Computed values

Cu3Sn (I4/mmm) was studied in DFT-r2SCAN, where its near-Fermi-level density of states (DOS, window half-width ≈ 0.2 eV) equals 0.225 states/eV per atom, its average v_F equals 10.25 10⁵ m/s, its orientationally averaged unscreened plasma frequency equals 7.751 eV, its ħω_p,ab equals 7.834 eV, its unscreened plasma frequency along c equals 7.582 eV and its directionally averaged resistivity–mean free path product equals 9.393 10⁻¹⁶ Ω m². Within DFT-r2SCAN, Ga5AgTa2 (P4/mmm) (in the Ta2AgAl5 lattice) is found to have a near-Fermi-level density of states (DOS, window half-width ≈ 0.2 eV) of 0.439 states/eV per atom. Hf2SnGeO8 (Cmm2) was studied in WC, where its directional harmonic mean hole mass ⟨1/m_h*⟩⁻¹ equals 1.791 m_0. Experiment gives AgAlO2 (3-layer polytype, R-3m) at ambient pressure a highest zone-centre phonon of 711 cm⁻¹ (powder, Raman). Within PET-OMAD-S (machine-learned potential), delafossite silver aluminum oxide (R-3m) (external pressure of 6 GPa) (remark: without LO-TO splitting) is found to have a highest optical phonon frequency at Γ of 714 cm⁻¹. Within DFT-r2SCAN, V3Se2 (I4/mmm) is found to have a near-Fermi-level density of states (DOS, window half-width ≈ 0.4 eV) of 0.750 states/eV per atom. Ta4AuSiC2 (P-6m2) was studied in mBEEF, where its heat of formation equals -0.46 eV/atom. Al8La3Sr (P3m1) was studied in PET-MAD-S 1.6 (machine-learned potential), where its elastic constant C44 equals 39.64 GPa, its Poisson's ratio ν_H in the Hill approximation equals 0.231, its polycrystalline longitudinal elastic wave velocity v_l equals 4.747 km/s, its transverse acoustic velocity v_T in polycrystalline form equals 2.809 km/s and its Debye temperature Θ_D from the average sound velocity equals 326.5 K. Within DFT-r2SCAN, ZnPtAl5 (P4/mmm) (on the lattice of MgPtAl5) is found to have a mean distance to the closest neighbouring atom of 2.650 Å and an average nearest-neighbor distance at the 12-coordinate Zn site of 2.898 Å.